Q: What does PBE give for beta-germanium(IV) nitride (P63/m, No. 176) (+2% biaxial strain in the (0001) plane) (remark: without LO-TO splitting)?
A: The top zone-centre optical mode is 831 cm-1.
When unstrained Ge3N4 (Fd-3m) is measured, the highest zone-centre phonon is 854 cm⁻¹ (polycrystal, Raman).

Task: estimate the SevenNet-l3i5 (machine-learned potential) result for LaAl2Zn2 (P-3m1) (remark: without LO-TO splitting).
Answer: top zone-centre optical mode 253 cm-1

Q: What does PBE give for Ca4AsBiO (I4mm, No. 107) (remark: without LO-TO splitting)?
A: The top zone-centre optical mode is 336 cm-1.

Q: What does PBE+D3(BJ) give for RbMg2AsSe (I-4m2, No. 119) (-1.5% biaxial strain in the (001) plane) (remark: without LO-TO splitting)?
A: The top zone-centre optical mode is 326 cm-1.